{"formula": "Ca4ZnSe5", "sg": "R-3m", "xc": "PBE0", "calculated bandgap energy [eV]": 3.6}
{"formula": "Be₂CdZn₂Te₅", "sg": "No. 160", "xc": "HSE", "calculated bandgap energy [eV]": 2.4}
{"formula": "Sr₄P₂ClBr", "sg": "No. 10", "xc": "HSE", "calculated bandgap energy [eV]": 2.2}
{"formula": "Bi2In2S5O", "sg": "P1", "case": "-0.75% biaxial strain in the (010) plane", "xc": "HSE", "calculated bandgap energy [eV]": 1.9}
{"formula": "TaNb₄Mo", "sg": "No. 65", "case": "+2% strain along the [100] axis, no transverse cell relaxation", "xc": "r²SCAN+SOC", "calculated bandgap energy [eV]": 0.0}
{"formula": "NaAgIn₂S₂Te₂", "sg": "No. 5", "xc": "DD-RSH-CAM", "calculated bandgap energy [eV]": 2.1}
{"formula": "ordered Hg₀.₂Zn₀.₈Te", "sg": "No. 119", "case": "external pressure of 4 GPa", "xc": "HSE", "calculated bandgap energy [eV]": 1.9}
{"formula": "ordered In₀.₂Ga₀.₈As", "sg": "No. 44", "xc": "LDA", "calculated bandgap energy [eV]": 0.0, "observed": "In0.2Ga0.8As (alloy, F-43m): band gap = 1.13 eV (film, 300 K, direct, epitaxial single crystal on (100) GaAs, n = 1e17 to 1e18 cm-3, electroreflectance)"}
{"formula": "BaRaCaSeO₆", "sg": "No. 216", "xc": "HSE", "calculated bandgap energy [eV]": 4.1}
{"formula": "chalcopyrite CuGaSe2", "sg": "I-42d", "xc": "HSE", "calculated bandgap energy [eV]": 1.4, "observed": "band gap = 1.6 eV"}
{"formula": "Pt₄Ni₆LiAu", "sg": "No. 139", "case": "cell parameters taken from Pt₄Pd₆LiAu", "xc": "AM05", "calculated bandgap energy [eV]": 0.0}
{"formula": "CdHgZn₂S₄", "sg": "No. 8", "case": "+1.5% strain along the [010] axis, no transverse cell relaxation", "xc": "HLE16", "calculated bandgap energy [eV]": 2.2}
{"formula": "PbZnSe₂", "sg": "No. 8", "case": "cell parameters taken from CdZnSe₂", "xc": "DSH", "calculated bandgap energy [eV]": 2.0}
{"formula": "AlInB₂PAs₃", "sg": "No. 8", "xc": "AM05", "calculated bandgap energy [eV]": 0.2}
{"formula": "CaIrRuGe2", "sg": "I-4m2", "case": "on the lattice of CaCoRuGe2", "xc": "PBEsol+SOC", "calculated bandgap energy [eV]": 0.0}
{"formula": "InGaSb2", "sg": "P3m1", "xc": "mBEEF", "calculated bandgap energy [eV]": 0.0, "observed": "Ga0.5In0.5Sb (alloy, F-43m): band gap = 0.34 eV"}
{"formula": "IrSnTe", "sg": "P21/c", "case": "-1.5% biaxial strain in the (001) plane", "xc": "LDA", "remark": "doubtful: the gap is so narrow that the bands may be crossed or inverted", "calculated bandgap energy [eV]": 0.1}
{"formula": "SiW", "sg": "P4/nmm", "xc": "HSE", "calculated bandgap energy [eV]": 0.0}
{"formula": "KCuC₂", "sg": "No. 123", "xc": "HISS+SOC", "calculated bandgap energy [eV]": 3.3}
{"formula": "thallous hexafluorophosphate", "sg": "No. 148", "case": "cell parameters taken from TlAsF₆", "xc": "DD-RSH-CAM", "calculated bandgap energy [eV]": 9.8}
{"formula": "L12 NbIr₃", "xc": "optB88-vdW", "calculated bandgap energy [eV]": 0.0}
{"formula": "wurtzite gallium(III) antimonide", "xc": "Hartree-Fock", "calculated bandgap energy [eV]": 5.6, "observed": "GaSb (P63mc): band gap = 0.84 eV (nanostructure, monochromated valence EELS onset)"}
{"formula": "Sn2GeS5Se", "sg": "P3m1", "xc": "HSE", "calculated bandgap energy [eV]": 0.7}
{"formula": "Ag₃Sn", "sg": "No. 139", "xc": "r²SCAN+rVV10", "calculated bandgap energy [eV]": 0.0, "observed": "Ag3Sn (Pmmn): band gap = 0 eV (a metal, no gap)"}
{"formula": "HfTi₃CN", "sg": "No. 38", "xc": "HISS", "calculated bandgap energy [eV]": 0.0}
{"formula": "lithium hexafluorohafnate", "sg": "No. 162", "xc": "GGA-PBEsol", "calculated bandgap energy [eV]": 7.6}
{"formula": "Na₃LiH₄Se₄", "sg": "No. 1", "xc": "GGA-PBEsol", "calculated bandgap energy [eV]": 2.5}
{"formula": "Y₂La₄Pd₃Pt₃", "sg": "No. 139", "case": "cell parameters taken from Ca₂La₄Pd₃Pt₃", "xc": "HSE", "calculated bandgap energy [eV]": 0.0}
{"formula": "LaMo₂Si₂C", "sg": "No. 123", "case": "+2.4% strain along the [110] axis, no transverse cell relaxation", "xc": "HSE", "calculated bandgap energy [eV]": 0.0}
{"formula": "RbKSe", "sg": "No. 131", "xc": "GW (G0W0@HSE06)", "calculated bandgap energy [eV]": 3.6}
{"formula": "V₆PtCd", "sg": "No. 200", "xc": "GGA-PBEsol", "calculated bandgap energy [eV]": 0.0}
{"formula": "Zr3MoPt2Si3", "sg": "Amm2", "xc": "HSE", "calculated bandgap energy [eV]": 0.0}